Calculated properties

trigonal TaWS₂Se₂ (space group P3m1)
functional: PBE+D3(BJ)
average volume per atom: 19.3 Å^3/atom

1T-HfSe2 (space group P-3m1), -3% biaxial strain in the (0001) plane
functional: LDA
average volume per atom: 22.2 Å^3/atom

orthorhombic TiBrCl (space group Imma)
functional: PET-OMat-S (machine-learned potential)
average volume per atom: 22.8 Å^3/atom

Nb2Se5 (space group I4/mmm), at 1 GPa
functional: PBE
average volume per atom: 39.1 Å^3/atom

cubic Pb₂TiBiO₆ (space group Fm3̄m), pressure: 4 GPa
functional: PBEsol
average volume per atom: 13.6 Å^3/atom

rhombohedral In₅Cl₉ (space group R3̄c), biaxial ε_∥ = -1.2%, (0001) plane
functional: PET-OMAD-S (machine-learned potential)
average volume per atom: 26.5 Å^3/atom
measured: unstrained In5Cl9 (R-3c): volume 28.01 Å³/atom (diffraction)

trigonal Bi₅SbSe₂Te₇ (space group P3m1), biaxial ε_∥ = +1%, (0001) plane
functional: GFN1-xTB (tight binding)
average volume per atom: 29.2 Å^3/atom

tetragonal SnGe₂Se₃ (space group I4/mmm)
functional: PBE
average volume per atom: 24.5 Å^3/atom